Sc2InBN4 [#65]
functional: PET-OMat-S (machine-learned potential)
enthalpy of formation: -0.5 eV/atom

FeNiO2 [#12], -0.5% uniaxial strain along [010]
functional: RPBE
remark: doubtful: the average over energy may be far from the value at the Fermi level itself, and can even change the other way
near-Fermi-level density of states (DOS, window half-width ≈ 0.4 eV): 0.745 states/eV per atom

Fe3Co2Ni7 [#47], -3% biaxial strain in the (001) plane
functional: EAM (force field)
total energy per atom referenced to zero strain: 11.06 meV atom⁻¹
half-trace of the in-plane stress tensor (compression negative): -5.768 GPa

MgCoO2 [#156]
functional: PBEsol
remark: not the ground state; doubtful
lattice parameter a: 3.222 angstrom
lattice parameter c: 10.23 angstrom

CsCl-type TlI
functional: r²SCAN
computed smallest direct gap: 2.479 eV
lab value: TlI (Cmcm): band gap = 2.79 eV

GaAlO3 [#221]
functional: HSEsol
computed energy gap: 0.0 eV
lab value: GaAlO3 (alloy, R-3c): band gap = 6.45 eV (film, XPS energy-loss onset)

Sn4S5Se3 [#8]
functional: HSE06@PBE
computed energy gap: 1.2 eV
lab value: SnS1.25Se0.75 (alloy, P-3m1): optical gap = 1.71 eV (300 K, piezoreflectance)

SiTi [#119]
functional: PBE
cell volume per atom: 16 Å^3/atom

K3Cl2Br [#187], P-6m2 order with 19% unlike pairs
functional: HSE06
remark: doubtful: it includes the strain energy of another functional's geometry
relative energy taking the P-6m2 atomic ordering with 38% unlike-species pairs as zero: -1.452 meV atom⁻¹

RhCoAl2 [#123]
functional: PBE
near-Fermi-level density of states (DOS, window half-width ≈ 0.2 eV): 0.339 states/eV per atom
avg. Fermi velocity vF: 3.714 10⁵ m/s
spin polarisation in the vicinity of the Fermi level: 30.92 %
polycrystalline shear modulus in the Voigt-Reuss-Hill approximation: 107.3 GPa
polycrystalline Young's modulus (Hill): 269.8 GPa
C11: 296.8 GPa

Ti3C2Si MAX phase, +3% biaxial strain in the (0001) plane
functional: PBE
cell volume per atom: 13 Å^3/atom
lab value: unstrained Ti3C2Si (P63/mmc): volume = 12.06 Å³/atom (diffraction)

SrCaZr2O6 [#225]
functional: PBEsol
remark: doubtful
hole eff. mass (directional harmonic avg.): 1.242 mₑ

RuIrO4 [#14], -4.5% biaxial strain in the (001) plane
functional: SCAN
near-Fermi-level density of states (DOS, window half-width ≈ 0.4 eV): 0.528 states/eV per atom

HfTaMo2Si4 [#47]
functional: PBE
density: 8.867 g cm⁻³
mean NN distance: 2.594 angstrom
lattice parameter a: 3.380 angstrom
unit cell dimension b: 4.634 angstrom
lattice parameter c: 7.936 angstrom
mean distance d_avg of the 12 nearest atoms from the Mo site: 2.842 angstrom

InGaP2 [#166]
functional: RPBE
remark: doubtful
avg. Fermi velocity vF: 6.692 10⁵ m/s

GeZrTi2O8 [Cmm2]
functional: WC
computed smallest direct gap: 1.595 eV